First-principles data

| crystal | symmetry | case | observed | method | remark | result |
|---|---|---|---|---|---|---|
| PtSi | Pm-3m, #221 | - | - | SCAN | doubtful: it includes the strain energy of another functional's geometry | total energy with respect to the Pnma structure 552.3 meV/atom |
| Pb5C4Ge | R3m, #160 | - | - | DFT (LDA) | - | volume per atom 19.7 Å3/atom |
| SiSSe | P3m1 | - | - | PET-OMat-S+D3(BJ) (machine-learned potential) | - | bulk modulus K 51 GPa |
| RhCo | R-3m | +2% uniaxial strain along [11-20] | - | DFT (PBE) | - | volume per atom 13.0 Å3/atom |
| Al7P3Sb4 | R3m, #160 | - | - | DFT (PBEsol) | - | volume per atom 25.3 Å3/atom |
| 4H-Ge | P63/mmc, #194 | - | - | LDA (VWN) | doubtful: it includes the strain energy of another functional's geometry | total energy with respect to the P43212 structure -108.8 meV/atom |
| MnFe2Pd3Ni6 | Pmm2, #25 | under biaxial strain of +2.4% in the (001) plane, other dimensions fixed | - | DFT (PBEsol) | - | net magnetic moment μ 1.21 μ_B/atom |
| zinc-blende InSb | F-43m, #216 | biaxial ε∥ = -1.5%, (001) plane | unstrained InSb (F-43m): volume 34.12 Å³/atom (diffraction) | DFT (PBEsol) | - | volume per atom 33.8 Å3/atom |